1. tetragonal Cs₂AgPbBr₅Cl (I4mm): LAK density of states within about 0.2 eV of the Fermi level 0.145 states/eV per atom
2. rocksalt plutonium arsenide: r²SCAN density of states within about 0.2 eV of the Fermi level 2.129 states/eV per atom, mean Fermi velocity 1.079 10⁵ m/s, spin polarisation near the Fermi level 99.94 %, largest spin moment on one atom 4.798 μB [measured: ordered moment = 0.75 μB (for Pu, at a low temperature, by neutron diffraction, on a single crystal)]
3. B2 YbZn: rVV10 (remark: doubtful: the average over energy may be far from the value at the Fermi level itself, and can even change the other way) density of states within about 0.2 eV of the Fermi level 1.734 states/eV per atom
4. trigonal TaRe₂Se₄Te₂ (P3m1): vdW-DF density of states within about 0.2 eV of the Fermi level 0.830 states/eV per atom